Computed values

Q: What does HISS give for AgCd2InO4 in I-42m (on the lattice of AgZn2InO4)?
A: The calculated Eg (direct) is 1.373 eV.

Task: estimate the SCAN result for BiLiSr in P6_3/mmc, #194.
Answer: calculated Eg (direct) 0.929 eV

When Al2GaN3 (alloy, P63mc) is measured, the band gap is 4.87 eV (film, optical transmittance and reflectance).
Q: What does revM06 give for Al2GaN3 in Imm2, #44 (3 GPa)?
A: The calculated Eg (direct) is 6.451 eV.

Q: What does DD-PBE0 give for SnCa2GeSe4 in P2/m, #10 ((001)-plane biaxial strain: -1.5%)?
A: The calculated Eg (direct) is 1.510 eV.

Task: estimate the HSE06 result for Pb2BaS3 in P-3m1, #164.
Answer: calculated Eg (direct) 1.858 eV

Task: estimate the HSE06 result for K2ScInO4 in P2/m (on the lattice of K2TlInO4).
Answer: calculated Eg (direct) 4.182 eV

Task: estimate the HSE06 result for KSnH in Ama2.
Answer: calculated Eg (direct) 0.979 eV

Q: What does LAK give for Al6N5P in P31m, #157 ((0001)-plane biaxial strain: +2.4%)?
A: The calculated Eg (direct) is 3.929 eV.

Task: estimate the B3LYP result for orthorhombic lanthanum yttrium oxide (3 GPa).
Answer: calculated Eg (direct) 6.669 eV

Q: What does DD-r2SCANH+SOC give for Al2BaSe2Te2 in Cccm, #66 (+2% strain applied along the [100] axis)?
A: The calculated Eg (direct) is 3.926 eV.

Q: What does DD-r2SCANH give for mercuric fluoride (HgF2) in Pnma, #62 (uniaxially strained by +3% along [100], zero transverse strain)?
A: The calculated Eg (direct) is 4.146 eV.

When unstrained Mg3N2 (anti-bixbyite, Ia-3) is measured, the band gap is 2.8 eV.
Q: What does revPBE0 give for magnesium nitride (Mg3N2) in P6_3/mmc, #194 ((0001)-plane biaxial strain: +3%)?
A: The calculated Eg (direct) is 3.028 eV.

Task: estimate the DD-r2SCANH+SOC result for TlLiZn3O4 in Cm.
Answer: calculated Eg (direct) 3.477 eV

Q: What does HSE06 give for CsPSSe2 in Immm, #71 (uniaxially strained by +1.6% along [100], zero transverse strain)?
A: The calculated Eg (direct) is 2.463 eV, the strain energy Es is 0.505 meV/atom and the axial stress under uniaxial loading (tensile positive) is 0.273 GPa.

Q: What does HSE06 give for aluminum monoxycarbide (Al2CO) in I-42d, #122 (-2% strain applied along the [100] axis)?
A: The calculated Eg (direct) is 3.177 eV.

Task: estimate the DD-r2SCANH result for TlRb2NaF6 in R-3, #148 ((0001)-plane biaxial strain: -2.25%).
Answer: calculated Eg (direct) 8.995 eV